Simulation summary

Formula; Symmetry; Case; Functional; Remark; Calculated band gap E_g [eV]; expt.
Al2GeSe; I-42d; at 4 GPa; SCAN0; -; 2.53; -
PbSnCdSe3; Imm2, orthorhombic; -; r2SCAN meta-GGA; doubtful: the gap is so narrow that the bands may be crossed or inverted; 0.12; -
Sc2Se3; Fddd, orthorhombic; +3% [001] uniaxial strain, lateral dimensions fixed; HSE06 hybrid DFT; -; 1.50; unstrained Sc2Se3 (Fddd): band gap 2.13 eV
Mg2CuInS4; I-42m; -; HSE06 hybrid DFT; -; 2.49; -
ZrS5; Cmcm, orthorhombic; -; DFT-LDA; -; 0.00; -
GaAlBi2; Ama2; -; r2SCAN meta-GGA; -; 0.00; -
Sc2In3Ga2N7; I4mm, tetragonal; -; HSE06 hybrid DFT; -; 1.17; -
CaBe2Ge2-type YIr2Si2; -; +2.4% [001] uniaxial strain, lateral dimensions fixed; vdW-DF-C09; -; 0.00; unstrained YIr2Si2 (P4/nmm): band gap 0 eV (a metal, no gap)
CH3GeNO; Pnma, orthorhombic; under 2 GPa pressure; DD-r²SCANH; -; 8.43; -
LaCoGeN; P4/nmm, tetragonal; -; vdW-DF3-opt2; -; 0.00; -
BaYSe2H; P4/mmm, tetragonal; keeping the BaYSe2F lattice; HSE06 hybrid DFT; -; 2.40; -
SnGe4S5; Immm; -; HSE06 hybrid DFT; -; 0.00; -